{"formula": "Te₃I₂", "sg": "C2/m", "xc": "optB86b-vdW", "formation energy [eV per atom]": 0.06}
{"formula": "Pt₂MgLiSb₂", "sg": "P-4m2", "case": "wavelength: 633, thickness: 10", "xc": "PBEsol", "least plasma energy over polarisations [eV]": 6.17, "width of the hyperbolic range of photon energy [eV]": 0.00, "contrast of the reflectance between polarisations at 633 nm [points]": 0}
{"formula": "MgAg₂GeTe₄", "sg": "I-4", "xc": "r2SCAN+rVV10", "formation energy [eV per atom]": -0.29}
{"formula": "RbAuCrO4", "sg": "Cmcm", "xc": "r2SCAN+rVV10", "volume [Å³ per atom]": 17.9}
{"formula": "Sn₅AlSr₂", "sg": "P4/mmm", "xc": "r2SCAN", "width of the hyperbolic range of photon energy [eV]": 0.00, "chroma C*": 0.00, "lightness L*": 92, "redness a*": 0.00, "yellowness b*": 0.00, "least plasma energy over polarisations [eV]": 6.00}
{"formula": "BiTaO₄ (bismuth tantalate)", "sg": "P2/c", "measured": "BiTaO4 (P-1): band gap 2.77 eV (powder, UV-visible diffuse reflectance)", "xc": "HSE06", "calculated band gap [eV]": 3.95}
{"formula": "TiLi₅N₃", "sg": "I-4m2", "xc": "r2SCAN", "magnetic moment [μB per atom]": 0.00}
{"formula": "NaBi3O4Br2", "sg": "Amm2", "xc": "r2SCAN", "electronic permittivity": 5.06, "lowest optical vibration at Γ [cm⁻¹]": 58, "highest vibration at Γ, with the longitudinal shift [cm⁻¹]": 571, "mean frequency of the polar vibrations [cm⁻¹]": 76}
{"formula": "Ca₃NaN", "sg": "P6₃/mmc", "xc": "r2SCAN+rVV10", "volume [Å³ per atom]": 29.8}
{"formula": "HgCrO₄ (mercuric chromate)", "sg": "I4₁/amd", "xc": "HSE06", "calculated band gap [eV]": 3.17}
{"formula": "HgLiB₃O₆", "sg": "P2₁", "xc": "HSE06", "calculated least direct gap [eV]": 5.31, "calculated band gap with spin-orbit coupling [eV]": 5.26, "density [g/cm³]": 4.15, "energy above competing phases [meV/atom]": 53}
{"formula": "Cd₅Te₄Cl₂", "sg": "C2", "xc": "r2SCAN+rVV10", "magnetic moment [μB per atom]": 0.00}